Simulation summary

Task: estimate the DFT-PBEsol result for VNi₂Al₃ (P4/mmm).
Answer: average volume per atom 13 Å3/atom

Q: What does DFT-PBEsol give for the neutral point defect V_W in Ta₄WRu₃ (I4/mmm) (32-atom cell)?
A: The DOS within ~0.4 eV of EF is 0.813 states/eV per atom.

Task: estimate the DFT (LDA) result for the neutral point defect V_Cl in a sheet of CaPb₂O₂Cl₂ (35-atom cell) (remark: doubtful).
Answer: E_vac − E_CBM 3.7 eV

Q: What does r2SCAN+rVV10 give for the point defect Ni_Li in Li₂OsCl₆ (R3̄) (1 in 8) (remark: doubtful)?
A: The maximum atom-resolved spin moment is 1.584 Bohr magnetons.

Q: What does DFT-r2SCAN give for Y₃Cu₄Si₃Ge (Imm2)?
A: The D_calc is 6.053 g/cm^3, the nearest-neighbor distance averaged over all atoms is 2.595 Å, the a-axis lattice constant is 4.133 Å, the b lattice parameter is 13.74 Å, the unit cell dimension c is 6.550 Å and the average nearest-neighbor distance around Si (CN = 3) is 2.476 Å.

Task: estimate the DFT-PBEsol result for a thin (010)-oriented layer of La₃In₂ (about 7 Å thick, with Al for the outermost In).
Answer: nearest-neighbor distance averaged over all atoms 2.967 Å, vertical height h between the lowest and highest atoms 6.120 Å and separation between a replacement atom and the closest atom in the rest of the thin film 2.720 Å

Task: estimate the DFT-r2SCAN result for Mg4FeRh5 (P4/mmm).
Answer: DOS within ~0.4 eV of EF 0.509 states/eV per atom, electron spin polarization in an energy window around EF 0.63 % and maximum atom-resolved spin moment 3.395 Bohr magnetons

Task: estimate the DFT-HSE06 result for Ge substituting for Si (3-fold site) in LaPtSi2 (C2/c) (1 in 16).
Answer: DOS within ~0.4 eV of EF 0.299 states/eV per atom

Q: What does DFT-PBEsol give for Fe₅Co₂Ni (I4/mmm)?
A: The a-axis lattice constant is 5.613 Å and the unit cell dimension c is 5.606 Å.

Experimentally, TeO2 (P41212) has an optical gap of 3.69 eV (from a Tauc plot for an indirect gap, at room temperature, by diffuse reflectance, on a powder).
Task: estimate the DFT-HSE06 result for the point defect Mn_Te in alpha-tellurium dioxide (1 in 16).
Answer: theoretical largest energy gap near the Fermi level 2.540 eV, theoretical occupied-unoccupied gap 2.540 eV, total magnetization of the cell 3 Bohr magnetons and maximum atom-resolved spin moment 2.857 Bohr magnetons

Task: estimate the DFT-r2SCAN result for Cd₂Zn₃SSe₄ (C2).
Answer: reciprocal of the direction-averaged inverse hole effective mass 0.286 mₑ

Q: What does DFT-r2SCAN give for the point defect Al_Si (10-fold site) in pentatantalum trisilicide (Fmmm) (1 in 12)?
A: The DOS within ~0.4 eV of EF is 0.309 states/eV per atom.

Q: What does v2-sregTM give for K₂Cu₂Si₃C (I4mm)?
A: The reciprocal of the direction-averaged inverse hole effective mass is 0.737 mₑ.

Q: What does MACE-MPA-0 (machine-learned potential) give for a neutral Al vacancy (next to 10 Al and 2 Ni) in NiAl8 (I4/mmm) (27-atom cell, Ni-rich)?
A: The formation energy E_f is 0.2 eV.

Q: What does PET-OMat-S (machine-learned potential) give for the (101̄0) facet of MgHf₂Pt₄Zn (R3̄m) (5.2 Å film)?
A: The surface energy is 1.3 J/m2.

Q: What does DFT-PBEsol give for CaAuSb (P63mc)?
A: The formation energy from the elements is -0.8 eV per atom.